Q: What does LDA give for monoclinic HfWO4 (space group Pc)?
A: The density of states within about 0.4 eV of the Fermi level is 0.323 states/eV per atom.

Q: What does PBEsol give for monoclinic InLiO (space group C2/m) (at 8 GPa)?
A: The density of states within about 0.4 eV of the Fermi level is 0.136 states/eV per atom.

Q: What does PBEsol give for rhombohedral Cu6MnO8 (space group R-3m) (fixed Ni6MnO8 cell)?
A: The density of states within about 0.4 eV of the Fermi level is 0.528 states/eV per atom, the spin polarisation near the Fermi level is -0.34 % and the largest spin moment on one atom is 2.647 μB.

Task: estimate the r2SCAN result for TaVSi4 (space group P2).
Answer: density of states within about 0.4 eV of the Fermi level 0.357 states/eV per atom

Q: What does PW91 give for rhombohedral Fe2Pt3 (space group R-3m) (ferromagnetic order)?
A: The density of states within about 0.4 eV of the Fermi level is 1.084 states/eV per atom, the spin polarisation near the Fermi level is -13.60 % and the largest spin moment on one atom is 2.558 μB.

Q: What does LDA give for rhombohedral antimony (Sb) (space group R-3m) (P21/m starting geometry) (remark: doubtful)?
A: The density of states within about 0.4 eV of the Fermi level is 0.426 states/eV per atom.

Q: What does r2SCAN give for hexagonal Nb3Te4 (space group P63/m) (uniaxial [1-100] strain of -3%)?
A: The density of states within about 0.4 eV of the Fermi level is 0.385 states/eV per atom, the energy relative to the unstrained cell is 5.452 meV/atom and the uniaxial stress, positive in tension is -2.099 GPa.

Q: What does PBEsol give for tetragonal MgV2O4 (space group I41/amd)?
A: The density of states within about 0.4 eV of the Fermi level is 0.624 states/eV per atom.

Task: estimate the PBEsol result for orthorhombic Hf2VN3 (space group Immm) (collinear AFM, moments changing sign from one (110) plane to the next).
Answer: density of states within about 0.4 eV of the Fermi level 0.487 states/eV per atom, largest spin moment on one atom 0.741 μB and energy relative to the ferromagnetic start 9.88 meV per V atom

Q: What does r2SCAN give for monoclinic Nb2MoVO8 (space group Pm)?
A: The density of states within about 0.4 eV of the Fermi level is 0.370 states/eV per atom, the spin polarisation near the Fermi level is 43.58 % and the largest spin moment on one atom is 1.625 μB.

Task: estimate the r2SCAN result for monoclinic ordered TiSi0.625Ge0.375 (space group P2/m) (biaxially strained by +4.5% in the (001) plane).
Answer: density of states within about 0.4 eV of the Fermi level 0.528 states/eV per atom

Q: What does LDA give for hexagonal GaScBAs3 (space group P63mc) (fixed GaAlBAs3 cell)?
A: The density of states within about 0.4 eV of the Fermi level is 0.487 states/eV per atom.

Task: estimate the r2SCAN+rVV10 result for Li2Pd3SeO8 (space group R-3m).
Answer: density of states within about 0.4 eV of the Fermi level 0.382 states/eV per atom

Experimentally, SrRuO3 (Pnma) has an ordered moment of 1.4 μB (for Ru, at a low temperature, by neutron diffraction, on a powder).
Q: What does LAK give for tetragonal SRO (space group I4/mcm)?
A: The density of states within about 0.4 eV of the Fermi level is 0.286 states/eV per atom, the spin polarisation near the Fermi level is -86.03 % and the largest spin moment on one atom is 1.401 μB.

Q: What does PBE give for trigonal GaAl5PAs5 (space group P3m1) (biaxially strained by -2.25% in the (0001) plane)?
A: The density of states within about 0.4 eV of the Fermi level is 0.294 states/eV per atom, the energy relative to the unstrained cell is 8.905 meV/atom and the mean in-plane stress, positive in tension is -3.183 GPa.

Q: What does LDA give for trigonal ordered Sn0.75Si0.75Ge0.5C (space group P3m1)?
A: The density of states within about 0.4 eV of the Fermi level is 0.138 states/eV per atom.